{"formula": "copper (Cu)", "sg": "No. 225", "case": "pressure: 3 GPa", "expt.": "Cu (Fm-3m) at ambient pressure: volume = 11.81 Å³/atom (diffraction)", "xc": "DFT-PBE", "cell volume per atom [Å^3/atom]": 11.7}